DFT results

| crystal | space group | case | functional | remark | result | expt. |
|---|---|---|---|---|---|---|
| TiIrO$_{4}$(010) slab | Cmmm | 6.5 Å film | SevenNet-l3i5 (machine-learned potential) | - | surface energy per unit area 0.64 J m⁻² | - |
| WMo3N4 | P-3m1 | neutral N vacancy (next to 6 Mo), 32-atom cell, from the pure elements | r²SCAN | - | formation enthalpy 1.45 eV | - |
| B1 vanadium carbide(001) slab | - | 10.3 Å film | r²SCAN | - | density of states within about 0.2 eV of the Fermi energy 0.559 states/eV per atom | - |
| Cd$_{3}$Zn$_{3}$S$_{5}$Se | P3m1 | neutral zinc-on-cadmium antisite (Zn$_{Cd}$) (site 3 of 3), 36-atom cell, from the pure elements | LDA | - | formation enthalpy -0.62 eV | - |
| CuPt-ordered Ga2PAs | R3m | (11-20) surface, 4.0 Å film | LDA | - | calculated E$_{g}$^dir 1.954 eV | GaP0.5As0.5 (alloy, F-43m): smallest direct gap 2.04 eV (polycrystal, 1e+17 carriers per cm³, 300 K, electroreflectance) |
| InGa$_{2}$N$_{3}$ | Cmc2$_{1}$ | - | HSE06@PBE | - | calculated E$_{g}$^dir 2.164 eV | - |
| fluorite-type PtSn$_{2}$ | - | neutral platinum vacancy (V$_{Pt}$), 24-atom cell, Sn-rich | r²SCAN | doubtful | formation enthalpy 0.83 eV | - |
| Al$_{3}$In$_{2}$GaN$_{6}$ | P1 | - | GGA-PBE | - | ΔH$_{f}$ -0.71 eV/atom | - |
| Zn$_{2}$SeTe | P3m1 | neutral tellurium vacancy (V$_{Te}$), 36-atom cell, from the pure elements | PET-MAD-S 1.6+D3(BJ) (machine-learned potential) | - | formation enthalpy 3.03 eV | - |
| yttria | R-3c | - | GGA-PBE | - | mean atomic volume 14.7 Å3/atom | Y2O3 (Ia-3): volume 14.89 Å³/atom (diffraction) |
| SnPtS$_{4}$ | P3m1 | substitutional chromium on the platinum site (Cr$_{Pt}$), 1 in 4 | rev-vdW-DF2 | - | a-axis length 3.613 Å; length of lattice vector c 11.00 Å; average of the 6 shortest interatomic distances from the doping site 2.408 Å; atomic volume change ΔΩ/Ω$_{0}$ -1.728 % | - |
| CsSnI2Cl | P4/mmm | - | optB88-vdW | - | polycrystalline transverse sound velocity 1.470 km s⁻¹; Debye temperature from elastic constants 137.8 K | - |
| aluminium sulfide | Cc | substitutional iodine on the sulfur site (I$_{S}$) (site 3 of 3), 1 in 18 | PBE+D3 | - | total spin magnetic moment of the cell 1 μB; largest atomic spin magnetic moment 0.179 μB | - |
| tetrapalladium sulfide | P-42$_{1}$c | - | GGA-PBEsol | - | a-axis length 5.100 Å; length of lattice vector c 5.544 Å; density ρ 10.54 g/cc; mean nearest-neighbour (NN) spacing 2.334 Å; minimum nearest-neighbour distance 2.334 Å | a = 5.115, c = 5.59 Å (tetragonal, Pd4Se type), density 10.27 g/cm³ (single crystal, 298 K) |
| zinc silicate-II(110) slab | - | 5.0 Å film | rigid-ion Morse (force field) | - | surface energy per unit area 1.38 J m⁻² | - |
| HfWO$_{4}$(100) slab | I-4m2 | 4.0 Å film | GGA-PBE | - | electron work function 3.81 eV | - |